HfO8SrTa2 (Cm), -1.5% (001) biaxial strain by GGA-PBEsol → V/N 13.1 Å³/atom
BaBiFeO6Sr (F-43m), under 8 GPa by SevenNet-0 (machine-learned potential) (remark: not the ground state) → V/N 13.5 Å³/atom
HfZrNbN3 (P-3m1), +1% uniaxial strain along [11-20] by PET-OMAD-S (machine-learned potential) → V/N 11.2 Å³/atom
AlW (P-6m2) by rSCAN → V/N 15.4 Å³/atom
NaScBi2As2 (Pmm2) by GGA-PBE → V/N 26.3 Å³/atom
rock-salt PbTe (Fm-3m), under 6 GPa by RPBE → V/N 32.2 Å³/atom [observed: PbTe (Fm-3m) at ambient pressure: volume = 33.90 Å³/atom (diffraction)]
AlGaO3 (R-3c), under 2.5 GPa by GGA-PBEsol → V/N 9.1 Å³/atom
NaAuC2N2 (R-3) by GGA-PBEsol → V/N 17.1 Å³/atom